Simulation summary

Compound & Symmetry & Case & lab value & Method & Remark & Result \\
\hline
Al3PAsSb & C222 & -2% uniaxial strain along [010] & - & DFT (PBEsol) & - & lowest q = 0 optical phonon frequency ν_opt (minus sign if imaginary) 69.71 1/cm; lattice thermal conductivity (κxx + κyy + κzz)/3 at room temperature 21.09 W m⁻¹ K⁻¹; direction-averaged lattice contribution to the thermal conductivity at room temperature with every element isotopically pure 21.33 W m⁻¹ K⁻¹ \\
Al4GeO8 & C2/m, no. 12 & -2% uniaxial deformation along [100] & unstrained Al4GeO8 (phase not stated): density = 3.63 g/cm³ & DFT (r2SCAN) & - & cell length a 11.49 Å; b-axis lattice constant 2.924 Å; lattice constant c 9.137 Å; crystallographic density Dx 4.029 g/cm3; mean NN distance 1.792 Å; minimum first-shell distance around Al 1.739 Å \\
K3HF2 & Immm & - & - & DFT (PBEsol) & - & hole effective mass (harmonic mean over directions) 2.315 m0; polycrystalline shear modulus in the Voigt-Reuss-Hill approximation 15.66 GPa; Young's modulus (Voigt–Reuss–Hill average) 39.11 GPa; Poisson's ratio (Hill) 0.248; polycrystalline longitudinal sound velocity 4.596 km/s \\
ZnHgO2 & C2/c & - & - & DFT (PBEsol) & - & atomic volume 13.1 Å³/atom \\
LaGaAl3 & I4mm, no. 107 & - & - & PET-MAD-S 1.6 (machine-learned potential) & - & formation energy per atom -0.50 eV/atom \\
ordered Zr0.5Ti0.5Mn2 & F-43m, no. 216 & - & - & DFT (PBEsol) & - & single-crystal elastic constant C44 59.95 GPa; largest on-site spin moment 0.697 μB; Poisson's ratio (Hill) 0.380; polycrystalline longitudinal sound velocity 6.112 km/s; transverse elastic wave velocity in the polycrystal 2.693 km/s; θD from the mean sound velocity 384.2 K \\
LiAuAl2S4 & I-4, no. 82 & - & - & DFT (PBEsol) & - & atomic volume 19.9 Å³/atom \\
Mg2Ge2PBi3 & C2, no. 5 & +6.75% [001]/[010] shear strain & - & DFT (PBEsol) & doubtful: differences from other cells or methods may come from unequal k-meshes, smearings or other settings; without LO-TO splitting & highest phonon wavenumber at q = 0 (without LO–TO splitting) 341 1/cm \\
Ca2AsF & Pmmn, no. 59 & - & - & DFT (r2SCAN) & - & hole effective mass (harmonic mean over directions) 0.365 m0; maximum phonon frequency at Γ (simulation cell) 327.2 1/cm \\
Ca3CdO4 & Pmmm & - & - & MACE-MPA-0 (machine-learned potential) & - & lowest q = 0 optical phonon frequency ν_opt (minus sign if imaginary) 103.7 1/cm \\
Pb2SnSTe2 & P3m1, no. 156 & under biaxial strain of +1.6% in the (0001) plane & - & PET-OMat-S (machine-learned potential) & - & atomic volume 32.1 Å³/atom \\
Ta3V2W & Cmmm, no. 65 & - & - & hybrid DFT (HSE06) & - & density of states within about 0.2 eV of the Fermi energy 0.978 states/eV per atom \\
CdGa4As4Se & R3m, no. 160 & - & - & DFT (r2SCAN) & - & atomic volume 23.8 Å³/atom \\
CdPb2I6 & C2/m, no. 12 & lattice fixed to that of MgPb2I6 & - & mBJ & - & theoretical lowest direct band-gap energy E_dir 3.155 eV \\
Heusler MgNi2In & - & - & - & r2SCAN+rVV10 & - & density of states within about 0.2 eV of the Fermi energy 0.584 states/eV per atom; mean magnitude of the group velocity on the Fermi surface 5.792 10⁵ m/s; Drude ħω_p (rms average over x, y and z) 6.662 eV; (ρλ)_avg over directions 7.536 10⁻¹⁶ Ω m² \\
Ge5C & P3m1, no. 156 & - & - & DFT-LDA & - & atomic volume 18.3 Å³/atom \\
BaSr2ZnSi2O8 & P-3m1 & -2.25% biaxial strain in the (11-20) plane, other dimensions held & - & hybrid DFT (HSE06) & - & theoretical band gap 6.69 eV \\
SrMg2AuGa & I4mm & - & - & DFT (r2SCAN) & - & room-temperature resistivity 18.7 μΩ-cm \\
lanthanum sulfide & C2/c, no. 15 & - & La2S3 (phase not stated): thermal conductivity = 2.3 W/(m K) (293 K) & DFT (PBEsol) & - & lowest q = 0 optical phonon frequency ν_opt (minus sign if imaginary) 63.35 1/cm; lattice thermal conductivity (κxx + κyy + κzz)/3 at room temperature 2.180 W m⁻¹ K⁻¹; direction-averaged lattice contribution to the thermal conductivity at room temperature with every element isotopically pure 2.185 W m⁻¹ K⁻¹ \\
Y3RuAu2 & P4/mmm, no. 123 & - & - & r2SCAN+rVV10 & - & atomic volume 21.5 Å³/atom \\
Cs2LiIrO6 & Fm-3m, no. 225 & - & - & MACE-MPA-0+D3(BJ) (machine-learned potential) & without LO-TO splitting & highest phonon wavenumber at q = 0 (without LO–TO splitting) 692 1/cm \\
In3Ga3SSe5 & Cm & - & - & HSE06+D3(BJ) & - & theoretical band gap 1.49 eV \\
pseudocubic Si3P4 & P-43m, no. 215 & - & - & DFT (PBEsol) & - & polycrystalline longitudinal sound velocity 7.402 km/s; transverse elastic wave velocity in the polycrystal 4.542 km/s; θD from the mean sound velocity 567.7 K; hole effective mass (harmonic mean over directions) 0.296 m0 \\
cadmium metastannate & R-3c, no. 167 & - & - & PET-OMat-S (machine-learned potential) & - & θD from the mean sound velocity 410.5 K \\
NiAs-type scandium monotelluride & - & under biaxial strain of -2% in the (11-20) plane & - & DFT (PBEsol) & - & lowest q = 0 optical phonon frequency ν_opt (minus sign if imaginary) 124.6 1/cm \\
Ta3Ge2Si4 & C222 & - & - & SevenNet-l3i5 (machine-learned potential) & without LO-TO splitting & highest phonon wavenumber at q = 0 (without LO–TO splitting) 378 1/cm \\
Mg4RhAu & P4/mmm, no. 123 & lattice fixed to that of Mg4RhCu & - & DFT (r2SCAN) & - & mean NN distance 2.711 Å; mean distance d_avg of the 8 nearest atoms from the Au site 2.763 Å \\
B5AlAs2Sb4 & P3m1, no. 156 & - & - & DFT (r2SCAN) & - & density of states within about 0.4 eV of the Fermi energy 0.137 states/eV per atom \\
Sc2InN3 & Immm, no. 71 & - & - & DFT (PBEsol) & - & polycrystalline shear modulus in the Voigt-Reuss-Hill approximation 127.4 GPa; Young's modulus (Voigt–Reuss–Hill average) 315.2 GPa; Poisson's ratio (Hill) 0.237; polycrystalline longitudinal sound velocity 7.949 km/s; transverse elastic wave velocity in the polycrystal 4.666 km/s \\
CaEuSn4 & P2/m, no. 10 & - & - & DFT (PBEsol) & - & crystallographic density Dx 6.266 g/cm3; mean NN distance 2.994 Å; average distance between Ca and its 6 nearest neighbours 3.194 Å; average distance between Eu and its 6 nearest neighbours 3.229 Å \\
Ga4Al3N7 & R3m & - & - & HISS & - & theoretical band gap 4.60 eV \\
frankdicksonite (barium fluoride) & - & (110) biaxial strain, ε∥ = +1.6%, ε⊥ = 0 & unstrained BaF2 (Fm-3m): band gap = 10.5 eV & DD-PBE0 & - & theoretical band gap 11.30 eV \\